Within MACE-MPA-0 (machine-learned potential), PbLa₂ZrO₆ (space group R32) is found to have a mean atomic volume of 17.3 Å³/atom.
Ta₃Re₇ (space group P3m1) was studied in TPSS (remark: doubtful: the average over energy may be far from the value at the Fermi level itself, and can even change the other way), where its density of states within about 0.2 eV of the Fermi energy equals 0.904 states/eV per atom.
Within DFT-LDA, Cu₂Sb₃Sn (space group Amm2) (at 1.5 GPa) is found to have a density of states within about 0.2 eV of the Fermi energy of 0.423 states/eV per atom.
Al₄P₂AsSb (space group R3m) was studied in DFT (PBE), where its electron band mass equals 0.34 m_0.
TlSe-type TlInS₂ (space group I4/mcm) was studied in DFT (PBEsol), where its electron band mass equals 0.37 m_0.
Within DFT (PBE), Pt₅TlAs (space group P4/mmm) is found to have a crystallographic density D_x of 17.34 g cm⁻³, an average distance from each atom to its closest neighbor of 2.638 Å, an a of 4.072 Å, a length of lattice vector c of 7.247 Å and a mean distance d_avg of the 12 nearest atoms from the Tl site of 2.912 Å.
SnSi5Ge6 (space group C2) was studied in r2SCAN meta-GGA (remark: without LO-TO splitting), where its highest Γ-point phonon frequency equals 408 cm^-1.
Within rSCAN, Fe₃Pt₂Ni₇ (space group Pmmm) is found to have a theoretical energy band gap of 0.00 eV.
zinc-blende HgSe (space group F-43m) was studied in DFT (PBEsol), where its mean atomic volume equals 28.8 Å³/atom. In the lab, it shows a volume of 28.15 Å³/atom (diffraction).
Ni₈Ge₃Si₅ (space group Pm) (-0.75% biaxial strain in the (001) plane) was studied in DFT (PBEsol), where its mean atomic volume equals 12.2 Å³/atom.
SiGe11 (space group P3m1) (+1.5% uniaxial strain along [11-20]) was studied in Tersoff (force field), where its mean atomic volume equals 22.6 Å³/atom.
AuAg (space group R3̄m) (started as CuPt type) was studied in DFT (PBE), where its mean atomic volume equals 17.8 Å³/atom.
NbWSi₄ (space group C2/m) was studied in DFT (PBEsol), where its mean atomic volume equals 13.9 Å³/atom.
K3LaI6 (space group Fm-3m) was studied in r2SCAN meta-GGA, where its crystallographic density D_x equals 3.138 g cm⁻³, its average distance from each atom to its closest neighbor equals 3.442 Å, its a equals 12.91 Å and its mean distance d_avg of the 2 nearest atoms from the I site equals 3.229 Å.
Sc2TiSiO7 (space group Cm) (+0.5% uniaxial strain along [100]) was studied in optB88-vdW (remark: doubtful), where its electron band mass equals 3.11 m_0.
In₄NPAs₂ (space group P1) was studied in PET-OMat-S (machine-learned potential), where its mean atomic volume equals 24.9 Å³/atom.
Within SevenNet-0 (machine-learned potential), TaNSe (space group P21/c) (remark: doubtful: it relaxed to a cell whose proportions differ from the given one's by over 8%; without LO-TO splitting) is found to have a highest Γ-point phonon frequency of 578 cm^-1.
C14 TiMn₂ (+2.4% biaxial strain in the (0001) plane, other dimensions held) was studied in r2SCAN meta-GGA (remark: doubtful: it relaxed to a cell whose proportions differ from the given one's by over 8%), where its density of states within about 0.4 eV of the Fermi energy equals 0.703 states/eV per atom, its spin polarisation in the vicinity of the Fermi level equals -29.90 %, its largest atomic spin magnetic moment equals 3.408 Bohr magnetons, its energy relative to the unstrained structure equals 42.97 meV atom⁻¹ and its mean in-plane stress σ_∥ (positive = tensile) equals 1.313 GPa.
Within DFT (PBE), CdHgZn₂S₄ (space group P3m1) (on the lattice of MgHgZn2S4) (remark: without LO-TO splitting) is found to have a highest Γ-point phonon frequency of 334 cm^-1.
MgMnS₂ (space group P4̄m2) was studied in DFT (PBE), where its total magnetic moment per atom equals 0.00 μ_B/atom.
Pt₃Ni₃Sb₂ (space group P4̄m2) was studied in PET-OMat-S (machine-learned potential), where its formation energy equals -0.15 eV/atom.
rocksalt ZrN (space group Fm3̄m) (+1.5% uniaxial strain along [001], other dimensions held) was studied in DFT (PBEsol) (remark: without LO-TO splitting), where its highest Γ-point phonon frequency equals 499 cm^-1.
MoAg (space group Cmmm) was studied in PET-OMAD-S (machine-learned potential) (remark: without LO-TO splitting), where its highest Γ-point phonon frequency equals 211 cm^-1.
Within DFT (PBEsol), HfVCSi (space group R3m) (at 10 GPa) is found to have a volumetric change of -4.936 %.
TiSiO₄ (space group Cmmm) (-1% biaxial strain in the (001) plane) was studied in PET-OMat-S (machine-learned potential) (remark: without LO-TO splitting), where its highest Γ-point phonon frequency equals 848 cm^-1.
Cs₂LiInCl₆ (space group R3̄m) was studied in PET-OMAD-S+D3(BJ) (machine-learned potential), where its mean atomic volume equals 25.8 Å³/atom. Experiment gives it a volume of 28.02 Å³/atom (diffraction).
Ag₃In₄ (space group Amm2) was studied in DFT (PBEsol), where its mean atomic volume equals 21.1 Å³/atom.
LiMg₂Zn (space group Fm3̄m) was studied in vdW-DF-C09, where its formation energy equals -0.11 eV/atom.
Within RPBE, CsYTi2O6 (space group P4/mmm) is found to have a theoretical energy band gap of 1.56 eV.
Within PBE+D3(BJ), Sb₂SeTe₂ (space group R3m) is found to have an a of 4.194 Å, a length of lattice vector c of 29.10 Å, a crystallographic density D_x of 6.494 g cm⁻³ and an average distance from each atom to its closest neighbor of 2.954 Å.
Within DFT (PBEsol), Mg₂AsI (space group R3m) (+1.5% biaxial strain in the (0001) plane) is found to have a strain along the (0001) plane normal of -1.035 %.
Within DFT (PBE), HfTi₃O₈ (space group Pmmm) is found to have a theoretical minimum direct band gap of 1.818 eV.